Simulation summary

AlB3N4 (No. 25) was studied in PBE0@PBE, where its theoretical minimum direct band gap equals 5.413 eV. Within HSE06@PBE, Mg3Hg3S5Se (No. 156) is found to have a theoretical minimum direct band gap of 0.955 eV. SnSSe (No. 186) was studied in B3PW91, where its theoretical minimum direct band gap equals 2.017 eV. RbZn4As3 (P4/mmm) (-0.75% biaxial strain in the (001) plane) was studied in PBE0, where its theoretical minimum direct band gap equals 1.337 eV. As measured, unstrained RbZn4As3 (P4/mmm) has a band gap of 0.58 eV (polycrystal, Arrhenius fit of intrinsic resistivity above 595 K). Within LDA, ZnSe (zinc selenide) (No. 129) is found to have a theoretical minimum direct band gap of 1.367 eV. Measurements on ZnSe (F-43m) find a band gap of 2.58 eV (298 K, direct). Within LDA, an atomically thin sheet of ZrSnO4 (zirconium tin oxide) is found to have a theoretical minimum direct band gap of 3.105 eV. AlGa3O6 (aluminum gallium oxide) (No. 146) ((10-10) biaxial strain, ε = +1.6%) was studied in HSE06@PBE, where its theoretical minimum direct band gap equals 4.916 eV. In experiments on Al0.5Ga1.5O3 (alloy, monoclinic beta, C2/m), the band gap is 5.15 eV (film, XPS energy loss onset). NaLiSe2 (sodium lithium selenide) (No. 194) was studied in HSE06@PBE, where its theoretical minimum direct band gap equals 1.359 eV.